Computed values

* BrI$_5$MnNa$_2$ in I4mm: r²SCAN volume 39.2 Å³ per atom
* Ag$_2$CdS$_2$Se$_2$Sn in C2: AM05 volume 25.7 Å³ per atom
* ScAl7N8 in P3m1: LDA volume 10.7 Å³ per atom
* Pb4SSeTe2 in P3m1: SevenNet-l3i5 (machine-learned potential) volume 39.9 Å³ per atom
* ordered Ta$_{0.5}$Nb$_{0.5}$W$_{0.5}$Mo$_{0.5}$ in F$\bar{4}$3m: MS2 volume 16.5 Å³ per atom
* Pt-Ag-Ti-Cu compound Pt$_4$AgTiCu$_4$ in Pmmm: EAM (force field) (remark: doubtful: it relaxed to a cell whose proportions differ from the given one's by over 8%) volume 13.8 Å³ per atom
* Zr-Ir-Ni compound Zr$_2$IrNi$_3$ in R$\bar{3}$m: SevenNet-0 (machine-learned potential) volume 14.7 Å³ per atom
* iron titanium silicide (Fe$_3$TiSi$_2$) in P$\bar{3}$m1: PBEsol volume 10.8 Å³ per atom
* scandium indium nitride (ScIn$_2$N$_3$) in Imm2: PBEsol volume 15.0 Å³ per atom
* hafnium zirconium oxide (HfZr$_3$O) in Pm$\bar{3}$m: SCAN volume 18.4 Å³ per atom
* Zr-Ni-Cu-Al compound ZrNiCuAl in P$\bar{6}$m2: EAM (force field) volume 15.5 Å³ per atom
* beta-SrBr2 in Fm-3m: r²SCAN volume 33.9 Å³ per atom [measured: SrBr2 (P4/n): volume = 32.22 Å³/atom (diffraction)]
* Rb2CsKAg4Te4 in C2/m: PBEsol volume 33.6 Å³ per atom
* ordered Mg$_{0.25}$Cd$_{0.25}$Zn$_{0.5}$Se$_{0.5}$S$_{0.5}$ in C2, under biaxial strain of -2.25% in the (001) plane: MACE-MPA-0 (machine-learned potential) volume 23.7 Å³ per atom
* ClLiO$_2$ in Cmcm, at 2 GPa: LDA volume 11.6 Å³ per atom [measured: ClLiO2 (P42/ncm) at ambient pressure: volume = 14.35 Å³/atom (293 K, diffraction)]
* ordered GeS$_{0.5}$Se$_{0.25}$Te$_{0.25}$ in C2/m: LDA volume 20.8 Å³ per atom
* ordered Ba$_{0.5}$Sr$_{0.5}$Cl$_2$ in P4/mmm, (1,1) superlattice: r²SCAN volume 30.7 Å³ per atom
* Y-Cu-Zn compound Y$_3$CuZn$_2$ in P$\bar{3}$m1: PBEsol volume 21.2 Å³ per atom
* CdPbBi2 in I-42d, No. 122: PET-OMAD-S (machine-learned potential) volume 39.0 Å³ per atom
* chromium carbide (Cr$_3$C) in Immm: MACE-MPA-0 (machine-learned potential) volume 10.4 Å³ per atom
* Ni-Rh-Al compound NiRhAl$_2$ in R3m: HSE06 volume 13.6 Å³ per atom
* As$_2$CsMg$_4$P in P4/mmm, under biaxial strain of -2% in the (100) plane: MACE-MPA-0 (machine-learned potential) volume 26.0 Å³ per atom
* GePbSi$_2$Sn$_4$ in I$\bar{4}$: PBEsol volume 29.8 Å³ per atom
* Mg6PdIn2 in P-62m: r²SCAN volume 21.1 Å³ per atom